{"formula": "CuHf2Sb3", "sg": "P-4m2", "xc": "SOGGA", "mean atomic volume [Å3/atom]": 20.8, "observed": "volume 22.03 Å³/atom (diffraction)"}
{"formula": "CaCuBi", "sg": "P63/mmc", "xc": "r²SCAN", "mean atomic volume [Å3/atom]": 24.9}